| Formula | Space group | Case | Functional | Remark | Result | expt. |
|---|---|---|---|---|---|---|
| Sn3Si4Ge7 | R3m | R3m order with 29% unlike pairs | MACE-MPA-0 (machine-learned potential) | - | elastic constant C44 24.72 GPa; νH 0.308; Vickers hardness HV from an empirical formula 4.213 GPa; longitudinal wave speed cL in a polycrystal 4.639 km s⁻¹; isotropic aggregate VS 2.442 km s⁻¹; Debye temperature from elastic constants 278.9 K | - |
| orthorhombic LaPb2NbO6 | Pmm2 | - | r2SCAN | - | volume per atom 17.5 A^3/atom | - |
| hexagonal HfN | P6_3/mmc | - | PBE | - | mass per unit volume 13.06 g cm⁻³; average nearest-neighbor distance ⟨dNN⟩ 2.310 angstrom; unit-cell edge length a 3.152 angstrom; average Hf-site bond length (6 nearest neighbors) 2.310 angstrom | HfN (Fm-3m): density 14 g/cm³ |
| LuLaTe6 | - | sheet, +1.2% biaxial strain in its plane | PBEsol | doubtful | electronic DOS in a window of about ±0.2 eV centered on the Fermi energy 0.279 states/eV per atom | - |
| monoclinic Na6LiAgS4 | C2/m | +2% biaxial strain in the (010) plane | PET-OMat-S (machine-learned potential) | - | strain energy 3.168 meV per atom; mean biaxial stress (tension positive) 1.059 GPa | - |
| orthorhombic Ag5CuSn2 | Pmm2 | - | PBE | - | largest Ag–ligand distance in the first coordination shell 3.112 angstrom | - |
| rhombohedral TiSn2Se6 | R-3 | - | r2SCAN | - | electronic DOS in a window of about ±0.2 eV centered on the Fermi energy 0.304 states/eV per atom | - |
| tetragonal IrNiGeSi | P4mm | - | rSCAN | - | calculated bandgap energy 0.00 eV | - |
| rhombohedral MnCo3PbGa3 | R3 | -2% biaxial strain in the (0001) plane | PBEsol | doubtful | electronic DOS in a window of about ±0.2 eV centered on the Fermi energy 0.385 states/eV per atom; spin polarization near the Fermi level -18.22 % | - |
| orthorhombic HfV2Si2 | Pbcm | - | PBE | - | maximum local spin moment 0.000 μ_B | - |
| tetragonal Pb2ZrNbO6 | P4/mmm | +1.2% shear strain between [110] and [001] | PBE | doubtful: the cells may differ in a second way, such as a distortion that only some of them made, so their differences needn't come from the stated change | electronic DOS in a window of about ±0.2 eV centered on the Fermi energy 0.327 states/eV per atom | - |
| GaAlSb2 | R3m | -2.25% uniaxial strain along [0001] | LDA | - | strain energy 4.524 meV per atom; σ (uniaxial, tension positive) -2.287 GPa | - |
| tetragonal Th2GaH4 | I4/mcm | - | r2SCAN+SOC | - | electronic DOS in a window of about ±0.4 eV centered on the Fermi energy 0.233 states/eV per atom | - |
| rhombohedral Li2SbNbO6 | R-3 | - | MACE-MPA-0+D3(BJ) (machine-learned potential) | - | volume per atom 10.7 A^3/atom | - |
| monoclinic Sc3In2AlN6 | C2/m | +1.5% biaxial strain in the (001) plane | PBE | - | directionally averaged hole effective mass (harmonic mean) 0.622 m0; strain energy 6.140 meV per atom; mean biaxial stress (tension positive) 5.791 GPa | - |
| hexagonal PrNi5Sn | P6_3/mmc | - | PBE | - | E_f -0.32 eV per atom | - |
| rhombohedral ZnGeO3 | R3m | - | rev-vdW-DF2 | - | volume per atom 11.9 A^3/atom | - |
| ilmenite-type MnNiO3 | - | +1.5% uniaxial strain along [1-100] | PW91 | not the ground state | maximum local spin moment 2.909 μ_B | unstrained MnNiO3 (R-3): ordered moment 2.2 μB (for Mn, neutron diffraction) |
| HfVSiGe | Cm | - | PBEsol | - | mass per unit volume 8.904 g cm⁻³; average nearest-neighbor distance ⟨dNN⟩ 2.532 angstrom; unit-cell edge length a 4.529 angstrom; b-axis length 3.642 angstrom; cell length c 7.466 angstrom; ∠(a, c) of the conventional cell 90.43 ° | - |
| MgZr2N3Br | P4/mmm | on the lattice of MgZr2N3I | BLYP | - | electronic DOS in a window of about ±0.2 eV centered on the Fermi energy 0.297 states/eV per atom | - |
| monoclinic Cd3HgZnSe5 | Cm | Cm order with 67% unlike pairs | PET-OMAD-S (machine-learned potential) | - | energy relative to the Cm ordering with 33% unlike pairs 0.843 meV per atom | - |
| rhombohedral NiCoO2 | R-3m | - | PBE | - | mass per unit volume 6.374 g cm⁻³; average nearest-neighbor distance ⟨dNN⟩ 1.845 angstrom; unit-cell edge length a 2.830 angstrom; cell length c 16.86 angstrom; average Ni-site bond length (2 nearest neighbors) 1.823 angstrom | - |
| rhombohedral Li2MgMn3O8 | R-3m | -1.2% uniaxial strain along [0001] | PBEsol | - | maximum local spin moment 2.766 μ_B; strain energy 0.879 meV per atom; σ (uniaxial, tension positive) -2.167 GPa | unstrained Li2MgMn3O8 (cation-ordered cubic spinel, P4332): ordered moment 3 μB (powder, for Mn, 1.8 K, SQUID magnetisation isotherm up to 7 T) |
| rhombohedral RhCo | R-3m | - | PBE | not the ground state | magnetic moment 0.95 μ_B/atom | - |